First-principles data

tetragonal Pb$_2$ZrTaO$_6$ (lead zirconium tantalum oxide) (space group No. 123) by optB88-vdW => volume 14 Å3/atom
trigonal InGaPSb (space group No. 156), +2.4% biaxial strain in the (0001) plane by PBEsol => a-axis length 4.326 Å, lattice constant c 6.888 Å, ρ 5.016 g/cc, average nearest-neighbour interatomic distance 2.506 Å, minimum first-shell distance around Sb 2.657 Å, largest Sb–ligand distance in the first coordination shell 2.828 Å
tetragonal Ag-In-Sn compound AgInSn (space group No. 107) by MACE-MPA-0 (machine-learned potential) => volume 24 Å3/atom
1T-hafnium diselenide (space group No. 164), -1.5% uniaxial strain along [11-20], other dimensions held by PET-OMat-S+D3(BJ) (machine-learned potential) (remark: without LO-TO splitting) => highest optical phonon frequency at Γ 224 cm-1
MnO2 (space group Fd-3m) by LDA => volume 10 Å3/atom [experiment: MnO2 (P42/mnm): volume 9.25 Å³/atom (diffraction)]
monoclinic Sc$_2$InN$_3$ (scandium indium nitride) (space group No. 12) by LDA (remark: doubtful: it includes the strain energy of another functional's geometry) => formation energy per atom -1.6 eV atom⁻¹
Cu (space group Fm-3m) by RPBE => computed E$_{gap}$ 0.0 eV [experiment: band gap 0 eV (a metal, no gap)]
La2RuScO6 (space group P4/mmm), at 3 GPa by PBEsol => computed E$_{gap}$ 0.0 eV
trigonal CdZn$_2$Te$_3$ (cadmium zinc telluride) (space group No. 156), +2% uniaxial strain along [1-100] by LDA => volume 30 Å3/atom
orthorhombic magnesium chromite (MgCr$_2$O$_4$) (space group No. 36) by rigid-ion Morse (force field) => volume 10 Å3/atom [experiment: MgCr2O4 (Fd-3m): volume 10.33 Å³/atom (diffraction)]
LiAg7 (space group Fm-3m) by MACE-MPA-0 (machine-learned potential) => G$_H$ 24.98 GPa, isotropic Young's modulus in the Voigt–Reuss–Hill (VRH) scheme 67.27 GPa, C11 89.39 GPa, C12 64.97 GPa, C44 40.18 GPa
Ba3MnO5 (space group I4/mcm) by r2SCAN => net magnetization 0.0 μ_B/atom
BaSrHf2O6 (space group P4/mmm) by r2SCAN (remark: doubtful: it includes the strain energy of another functional's geometry) => formation energy per atom -3.7 eV atom⁻¹
orthorhombic YAl$_2$N$_3$ (yttrium aluminum nitride) (space group No. 71) by PBEsol => wavenumber of the lowest-lying optical phonon at the Brillouin zone centre (negative if imaginary) -210.1 cm-1, orientationally averaged electronic relative permittivity ε$_r$,∞ 7.269, long-wavelength refractive index n$_∞$ averaged over polarisation directions 2.696
trigonal Pt$_3$Ni$_4$Ge$_3$Si (space group No. 156), +1.6% biaxial strain in the (0001) plane, other dimensions held by PBEsol => density of electronic states g(E) within roughly 0.4 eV on either side of the Fermi level 0.469 states/eV per atom, energy relative to the unstrained structure 8.808 meV atom⁻¹, half-trace of the in-plane stress tensor (compression negative) 6.239 GPa
InGaSSe, 2D sheet, +4.8% uniaxial strain in its plane, at right angles to a shortest lattice vector by PBE => energy relative to the unstrained structure 10.98 meV atom⁻¹, uniaxial membrane stress (negative in compression) 2.381 N/m
Pb2MgMoO6 (space group I4/m), -3% biaxial strain in the (001) plane, other dimensions held by PET-OMat-S (machine-learned potential) => energy relative to the unstrained structure 22.30 meV atom⁻¹, half-trace of the in-plane stress tensor (compression negative) -9.933 GPa
monoclinic TaVSi$_4$ (tantalum vanadium silicide) (space group No. 3), -1% biaxial strain in the (100) plane by LDA => density of electronic states g(E) within roughly 0.4 eV on either side of the Fermi level 0.369 states/eV per atom, half-trace of the in-plane stress tensor (compression negative) -5.123 GPa
trigonal ordered Si$_{1.5}$Sn$_{0.5}$C (space group No. 156) by LDA (remark: doubtful: it includes the strain energy of another functional's geometry) => formation energy per atom 0.2 eV atom⁻¹
cubic K-Mg-Nd-Hg compound KMgNdHg (space group No. 216) by PET-OMat-S (machine-learned potential) (remark: without LO-TO splitting) => highest optical phonon frequency at Γ 172 cm-1
orthorhombic barium germanate (BaGeO$_3$) (space group No. 38) by PBE => v$_t$ (polycrystal) 2.285 km/s, elastic Debye temperature θ$_D$ 306.9 K
rhombohedral RbLuO$_2$ (rubidium lutetium oxide) (space group No. 166) by PBE0@PBE => computed minimum direct band gap 6.021 eV
monoclinic HfZrTi$_2$O$_8$ (hafnium zirconium titanium oxide) (space group No. 6), +1.5% uniaxial strain along [010] by PBEsol => volume 19 Å3/atom
tetragonal Na$_6$AsPSe$_8$ (space group No. 81), -1.5% biaxial strain in the (001) plane by mBJ => computed E$_{gap}$ 1.4 eV
monoclinic WMo$_2$S$_6$ (tungsten molybdenum sulfide) (space group No. 8), -1.5% uniaxial strain along [010] by PBE+D3(BJ) => largest Mo–ligand distance in the first coordination shell 2.412 Å, mean ε$_{trans}$ 0.318 %
tetragonal CsRbCa$_2$I$_6$ (cesium rubidium calcium iodide) (space group No. 123), on the lattice of CsRbPb2I6 by HSE06@PBE => computed E$_{gap}$ 4.4 eV
orthorhombic WTi$_3$Si$_4$ (tungsten titanium silicide) (space group No. 25), -3% uniaxial strain along [001] by PBE => volume 15 Å3/atom
rhombohedral Li$_2$TaNbO$_6$ (lithium tantalum niobium oxide) (space group No. 148), +2% biaxial strain in the (0001) plane by PBEsol => volume 11 Å3/atom
cubic PbTiO3 (space group Pm-3m) by LDA (remark: doubtful) => average electron effective mass 0.61 m₀
ScTaO4 (space group Cmc21) by PBE => computed E$_{gap}$ 3.5 eV
tetragonal Fe-Co-Pd compound Fe$_5$Co$_4$Pd (space group No. 83), -0.8% uniaxial strain along [110] by EAM (force field) => energy relative to the unstrained structure 0.235 meV atom⁻¹, applied uniaxial stress (σ > 0 for tension) -0.805 GPa
tetragonal tantala (Ta$_2$O$_5$) (space group No. 139) by LDA => volume 18 Å3/atom [experiment: Ta2O5 (Pmmm): volume 12.73 Å³/atom (diffraction)]